Simulation summary

Q: What does DFT-PBEsol give for Li4AuCuSb2 [R3m] (remark: without LO-TO splitting)?
A: The top zone-centre optical mode is 382 1/cm.

Task: estimate the SCAN result for Hf3CN2 [Immm].
Answer: near-Fermi-level density of states (DOS, window half-width ≈ 0.2 eV) 0.242 states/eV per atom

Task: estimate the DFT-r2SCAN result for MnNi2Si [Fm-3m].
Answer: near-Fermi-level density of states (DOS, window half-width ≈ 0.2 eV) 0.520 states/eV per atom, ⟨v_F⟩ 5.140 10⁵ m/s, spin polarization near the Fermi level -25.39 %, Voigt–Reuss–Hill shear modulus 46.46 GPa, E_VRH 129.1 GPa and C11 215.6 GPa

Task: estimate the MACE-MPA-0 (machine-learned potential) result for SnGeSi2O8 [Imm2].
Answer: formation energy per atom -2.20 eV/atom

Task: estimate the DFT-PBE result for MgMnSe2 [P-4m2].
Answer: Voigt–Reuss–Hill shear modulus 14.95 GPa, E_VRH 40.52 GPa, ω_max(Γ) of the simulation cell 279.5 1/cm, maximum site-projected spin moment 4.075 μB, VRH Poisson's ratio 0.355 and longitudinal acoustic velocity (polycrystalline average) 4.170 km/s

Q: What does PBE+D3(BJ) give for NaGaS2 [P-6m2]?
A: The ρ_calc is 2.719 g/cc, the mean nearest-neighbour distance is 2.466 angstrom, the a-axis lattice constant is 3.654 angstrom, the unit-cell parameter c is 16.56 angstrom and the mean Na-site bond distance (CN = 4) is 2.791 angstrom.

Q: What does DFT-PBE give for NbW2Mo [Pm] (uniaxially strained by -0.75% along [100])?
A: The theoretical bandgap is 0.00 eV.

Task: estimate the LAK result for TaNbN [P4/nmm].
Answer: near-Fermi-level density of states (DOS, window half-width ≈ 0.2 eV) 0.508 states/eV per atom

Task: estimate the HSE06@PBE result for Zn2SSe [P63mc].
Answer: theoretical smallest direct gap 2.375 eV

Task: estimate the GFN1-xTB (tight binding) result for willemite-II Si3N4 [I-43d] (-0.5% biaxial strain in the (001) plane).
Answer: strain energy 0.486 meV/atom and mean in-plane normal stress in the tension-positive convention -1.496 GPa

Task: estimate the MACE-MPA-0 (machine-learned potential) result for Mg3Zn2O5 [R-3m] (remark: without LO-TO splitting).
Answer: top zone-centre optical mode 565 1/cm

As measured, TiOF2 (cubic, Pm-3m) has a band gap of 2.97 eV (powder, UV-Vis diffuse reflectance).
Q: What does DFT-PBE give for TiOF2 [P4/mmm]?
A: The theoretical bandgap is 2.16 eV.